TlH5P2O8 (C2/c): calculated and measured properties

Volume. Calculations give 11.63 Å³/atom with r2SCAN and 11.11 Å³/atom with r2SCAN+rVV10. In the lab it is 11.78 Å³/atom (diffraction).